Calculated properties

Within r²SCAN+U, La$_6$MoO$_{12}$ (R$\bar{3}$) is found to have a mass density of 6.12 g/cm3 and an E$_{compound}$ − E$_{competing}$ phases of 5 meV/atom. Within r²SCAN+rVV10, La$_4$S$_2$Cl$_3$ (P$\bar{3}$m1) is found to have a mean atomic volume of 26.6 Å³ per atom. the (130) TiSnO$_3$ surface (I4/m) was studied in DFT (r2SCAN), where its γ$_{surf}$ equals 0.28 J m⁻². the (211) C15 LaAl$_2$ surface was studied in r²SCAN+rVV10, where its WF equals 3.37 eV. Within r²SCANh, BiScSe$_3$ (Pnma) is found to have a mean atomic volume of 27.2 Å³ per atom. Within DFT (r2SCAN), the (21$\bar{3}$0) hexagonal NbSi$_2$ surface is found to have a γ$_{surf}$ of 2.25 J m⁻². Measurements on GeI4 (Pa-3) find a formation enthalpy of -142.3 kJ/mol (powder, 298 K, solution calorimetry). GeI4 (P21/c) was studied in r²SCAN+rVV10, where its heat of formation equals -0.29 eV atom⁻¹. In the lab, Rb2LiFeF6 (R-3m) shows a volume of 14.37 Å³/atom (diffraction). Within r²SCAN+U, Rb$_2$LiFeF$_6$ (Fm$\bar{3}$m) is found to have a mean atomic volume of 13.8 Å³ per atom.